GaVC2 (P3m1), -1% biaxial strain in the (0001) plane
functional: PBEsol
volume: 11.8 Å³ per atom

HfTi3NbN5 (R3m), -1% biaxial strain in the (0001) plane
functional: SevenNet-0 (machine-learned potential)
volume: 10.3 Å³ per atom

CoFe (Pmm2)
functional: PBEsol
volume: 10.9 Å³ per atom
expt.: CoFe (Pm-3m): volume = 11.66 Å³/atom (diffraction)

ordered MgS0.5Se0.5 (P3m1)
functional: PBEsol
volume: 24.3 Å³ per atom

TaRuP2 (Pmm2)
functional: PET-MAD-S 1.6 (machine-learned potential)
volume: 14.6 Å³ per atom

Li3Co4O4F3 (I4/mmm), -1% biaxial strain in the (001) plane
functional: PET-OMat-S (machine-learned potential)
volume: 9.3 Å³ per atom

InSn3 (Fm-3m), +1.6% uniaxial strain along [111]
functional: PBEsol
volume: 26.3 Å³ per atom

Hf2Zr3O10 (C2/m)
functional: SevenNet-l3i5 (machine-learned potential)
volume: 11.2 Å³ per atom